{"formula": "PbSb2O6-type SrSb2O6", "sg": "P-31m", "measured": "volume 14.35 Å³/atom (294 K, diffraction)", "xc": "r2SCAN+rVV10", "mean atomic volume [Å3/atom]": 14}
{"formula": "LiCu3S", "sg": "P4/nmm", "xc": "PBEsol", "mean atomic volume [Å3/atom]": 13}
{"formula": "K2Pb2O3", "sg": "R32", "measured": "K2Pb2O3 (I213): volume 21.31 Å³/atom (diffraction)", "xc": "HSE06", "mean atomic volume [Å3/atom]": 23}
{"formula": "ScNbBeSi", "sg": "Amm2", "xc": "r2SCAN", "mean atomic volume [Å3/atom]": 16}
{"formula": "Li2PdAg", "sg": "I4/mmm", "xc": "PBE", "mean atomic volume [Å3/atom]": 15}
{"formula": "AuThTe5", "sg": "Cmcm", "xc": "r2SCAN+rVV10", "mean atomic volume [Å3/atom]": 35}
{"formula": "Li2CuH2", "sg": "I4/mmm", "xc": "r2SCAN", "mean atomic volume [Å3/atom]": 9}
{"formula": "Be2PdS3", "sg": "P-4m2", "xc": "r2SCAN", "mean atomic volume [Å3/atom]": 16}
{"formula": "BaYCuSe3", "sg": "Cmcm", "xc": "r2SCAN+rVV10", "mean atomic volume [Å3/atom]": 25}
{"formula": "CaRh2O4", "sg": "P2/m", "measured": "CaRh2O4 (Pnma): volume 10.48 Å³/atom (diffraction)", "xc": "r2SCAN", "mean atomic volume [Å3/atom]": 12}
{"formula": "Rb2HgF4", "sg": "I4/mmm", "xc": "r2SCAN+rVV10", "mean atomic volume [Å3/atom]": 20}
{"formula": "Ti4In2ON", "sg": "P-3m1", "xc": "r2SCAN", "mean atomic volume [Å3/atom]": 14}
{"formula": "Sr2PtH4", "sg": "I4/mmm", "xc": "PBEsol", "mean atomic volume [Å3/atom]": 16}
{"formula": "RbBiZnTe3", "sg": "Cmcm", "xc": "r2SCAN+rVV10", "mean atomic volume [Å3/atom]": 34}
{"formula": "Li2BaW2O8", "sg": "P-3", "xc": "r2SCAN", "mean atomic volume [Å3/atom]": 17}
{"formula": "Rb2BiH", "sg": "Cmcm", "xc": "r2SCAN", "mean atomic volume [Å3/atom]": 44}
{"formula": "Li2AgP", "sg": "C2/c", "xc": "r2SCAN+rVV10", "mean atomic volume [Å3/atom]": 18}
{"formula": "TbNi2As2", "sg": "I4/mmm", "xc": "r2SCAN", "mean atomic volume [Å3/atom]": 16}
{"formula": "Bi4BrCl3", "sg": "Cm", "xc": "r2SCAN+D4", "mean atomic volume [Å3/atom]": 33}
{"formula": "LiPHF5", "sg": "P1", "xc": "r2SCAN", "mean atomic volume [Å3/atom]": 11}
{"formula": "Heusler Cu2TiIn", "sg": "Fm-3m", "measured": "volume 15.05 Å³/atom (diffraction)", "xc": "r2SCAN+rVV10", "mean atomic volume [Å3/atom]": 15}
{"formula": "NaCaBi", "sg": "P6_3/mmc", "xc": "PBE", "mean atomic volume [Å3/atom]": 30}
{"formula": "KZnAs", "sg": "P-6m2", "measured": "KZnAs (P63/mmc): volume 26.43 Å³/atom (diffraction)", "xc": "r2SCAN+rVV10", "mean atomic volume [Å3/atom]": 26}
{"formula": "indium bismuthide", "sg": "P4/nmm", "measured": "volume 29.88 Å³/atom (diffraction)", "xc": "vdW-DF3-opt2", "mean atomic volume [Å3/atom]": 30}
{"formula": "LuMg2B6", "sg": "P6/mmm", "xc": "r2SCAN", "mean atomic volume [Å3/atom]": 10}
{"formula": "Li3Ge", "sg": "R3m", "xc": "r2SCAN", "mean atomic volume [Å3/atom]": 15}
{"formula": "BaNiSi3", "sg": "I4mm", "xc": "r2SCAN", "mean atomic volume [Å3/atom]": 18}
{"formula": "BaSmMn2O6", "sg": "Imm2", "xc": "r2SCAN", "mean atomic volume [Å3/atom]": 12}
{"formula": "YTiSi", "sg": "P4/nmm", "xc": "r2SCAN", "mean atomic volume [Å3/atom]": 21}
{"formula": "CsAlSiS4", "sg": "I-4", "xc": "r2SCAN+rVV10", "mean atomic volume [Å3/atom]": 27}
{"formula": "CdAs2", "sg": "I4122", "xc": "r2SCAN+rVV10", "mean atomic volume [Å3/atom]": 25}
{"formula": "silver perrhenate", "sg": "Cmcm", "measured": "AgReO4 (I41/a): volume 14.18 Å³/atom (297 K, diffraction)", "xc": "r2SCAN", "mean atomic volume [Å3/atom]": 17}